First-principles data

compound & symmetry & case & theory & remark & calculated E$_{gap}$ [eV] & expt. \\
\hline
PdFePt5 & Cm & - & PBEsol+DMFT & - & 0.00 & - \\
Ti$_{2}$Mo$_{3}$S$_{10}$ & Cm, no. 8 & - & r²SCAN & - & 0.00 & - \\
Fe$_{2}$MnGeN & I4/mcm, no. 140 & - & HSE & - & 0.00 & - \\
NiAgCu2 & I4/mmm & (100) surface, 3.7 Å film & HSE & - & 0.00 & - \\
Fr$_{2}$SbAs$_{2}$ & C2/m, no. 12 & - & GGA-PBEsol & - & 0.32 & - \\
TaW$_{2}$Mo & Imm2, no. 44 & (010) face, slab thickness = 4.5 Å & HSE & - & 0.00 & - \\
Sr4Al2Ge2BiAs & Pm & - & LDA & - & 0.00 & - \\
TiTaMo$_{4}$ & Cmmm, no. 65 & (100) face, slab thickness = 4.4 Å & HSE & - & 0.00 & - \\
MgCdSSe & Pm, no. 6 & (010) face, slab thickness = 10.4 Å & HSE & - & 3.06 & - \\
hexagonal barium bromide & P$\bar{6}$2m, no. 189 & - & r²SCAN & - & 4.36 & - \\
Ra$_{2}$YMoO$_{6}$ & Fm$\bar{3}$m, no. 225 & (110) face, slab thickness = 6.0 Å & HSE & - & 0.00 & - \\
Pb$_{2}$SeTe & P4/nmm, no. 129 & (110) face, slab thickness = 9.4 Å & HSE & - & 1.13 & bulk PbSe0.5Te0.5 (alloy, Fm-3m): band gap 0.3 eV (300 K, optical gap) \\
Fe3Pt2Ni & P4/mmm & - & HSE & - & 0.00 & - \\
Ca$_{2}$HfO$_{4}$ & Pbam, no. 55 & (100) face, slab thickness = 8.5 Å & HISS & - & 3.99 & - \\
Sc3Zr & - & (0001) film, about 8 Å thick & MGGAC & - & 0.00 & - \\
Fe$_{2}$Ga$_{3}$ & P$\bar{3}$m1, no. 164 & (0001) face, slab thickness = 14.6 Å & HSEsol & - & 0.00 & - \\
CaMg4Ge3 & P4/mmm & - & HSE03 & - & 0.00 & - \\
Hg$_{3}$CdTe$_{4}$ & Pc, no. 7 & - & r²SCAN & - & 0.00 & - \\
BaZrPd$_{2}$Sb$_{2}$ & P$\bar{3}$m1, no. 164 & (11$\bar{2}$0) face, slab thickness = 9.1 Å & r2SCAN+SOC & doubtful: the gap is so narrow that the bands may be crossed or inverted & 0.06 & - \\
BeHgZnS$_{3}$ & Imm2, no. 44 & - & HSE & - & 2.34 & - \\
IrPTe & Pbca, no. 61 & (001) face, slab thickness = 12.2 Å & TASK & - & 0.98 & - \\
MgAu$_{3}$Zn$_{4}$ & C2/m, no. 12 & - & r2SCAN+SOC & - & 0.00 & - \\
Ti2NbTe6 & C2/m & - & BEEF-vdW & - & 0.00 & - \\
Ta2Co3Sn & P63/mmc & (10-10) surface, 12.9 Å film & r²SCAN & - & 0.00 & - \\
YTi$_{6}$Sn$_{4}$ & R$\bar{3}$m, no. 166 & (10$\bar{1}$1) face, slab thickness = 4.8 Å & HSE & - & 0.00 & - \\
pyrite-type SiN$_{2}$ & - & (001) face, slab thickness = 11.1 Å & HSEsol & - & 4.77 & - \\
ZrGa$_{2}$Al$_{3}$ & C2/c, no. 15 & (001) face, slab thickness = 7.8 Å & r²SCAN & - & 0.00 & - \\
Sc$_{2}$Zr$_{2}$O$_{7}$ & C2/m, no. 12 & (010) face, slab thickness = 13.3 Å & optB88-vdW & - & 3.78 & - \\
BaPdZnSb$_{2}$ & P4/nmm, no. 129 & - & HSE03+SOC & - & 0.00 & - \\
LiZrAu$_{4}$ & F$\bar{4}$3m, no. 216 & - & GGA-PBEsol & - & 0.00 & - \\
La2ZnRhO6 & P21/c & (010) surface, 5.7 Å film & PBEsol+DMFT & - & 0.00 & - \\
Ba2TaAs3 & Cmcm & - & HSE & - & 0.00 & - \\